Calculated properties

In experiments on unstrained F2Mg (rutile, P42/mnm), the highest zone-centre phonon is 511.2 cm⁻¹ (single crystal, 300 K, Raman spectroscopy). Calculations on fluorite F2Mg in Fm-3m, No. 225 (-1% [110] uniaxial strain) with vdW-DF-cx (remark: without LO-TO splitting) yield a top zone-centre optical mode of 405 cm⁻¹.
With PET-OMat-S (machine-learned potential), we obtain for Co2MnPt in P4mm, No. 99 (remark: without LO-TO splitting) a top zone-centre optical mode of 271 cm⁻¹.
With GGA-PBEsol, we obtain for HfLi2O3 in C2/c, No. 15 (remark: without LO-TO splitting) a top zone-centre optical mode of 747 cm⁻¹.
With GGA-PBEsol, we obtain for C2HfSi in P63mc, No. 186 (remark: without LO-TO splitting) a top zone-centre optical mode of 836 cm⁻¹.
Calculations on Pb2HfTiO6 in Pmm2 with GGA-PBEsol (remark: without LO-TO splitting) yield a top zone-centre optical mode of 721 cm⁻¹.
Calculations on Li3BiO4 in Pmn21 with PET-MAD-S 1.6 (machine-learned potential) (remark: without LO-TO splitting) yield a top zone-centre optical mode of 644 cm⁻¹.
With PBE+D3(BJ), we obtain for S4SnZr in P2/m, No. 10 (at a pressure of 1 GPa) (remark: without LO-TO splitting) a top zone-centre optical mode of 332 cm⁻¹.
With SevenNet-l3i5 (machine-learned potential), we obtain for Hf2Zr2TiSe10 in R-3m (remark: doubtful: it relaxed to a cell whose proportions differ from the given one's by over 8%; without LO-TO splitting) a top zone-centre optical mode of 271 cm⁻¹.
Experimentally, OZn (P63mc) has a highest zone-centre phonon of 551.7 cm⁻¹ (single crystal, 10 K, inelastic neutron scattering). With GGA-PBE, we obtain for OZn in P42/mnm, No. 136 (remark: without LO-TO splitting) a top zone-centre optical mode of 550 cm⁻¹.
In the lab, unstrained LiNbO3 (R-3) shows a highest zone-centre phonon of 738 cm⁻¹ (powder, Raman scattering). Calculations on ilmenite-type LiNbO3 in R-3 (-1.2% biaxial strain in the (0001) plane) with PET-OMat-S (machine-learned potential) (remark: without LO-TO splitting) yield a top zone-centre optical mode of 761 cm⁻¹.
With EAM (force field), we obtain for L12 Au3Cu (under uniaxial strain of +2% in the [001] direction, other dimensions fixed) (remark: without LO-TO splitting) a top zone-centre optical mode of 148 cm⁻¹.
Calculations on Fe2CoPd in P4/mmm with DFT-LDA (remark: without LO-TO splitting) yield a top zone-centre optical mode of 288 cm⁻¹.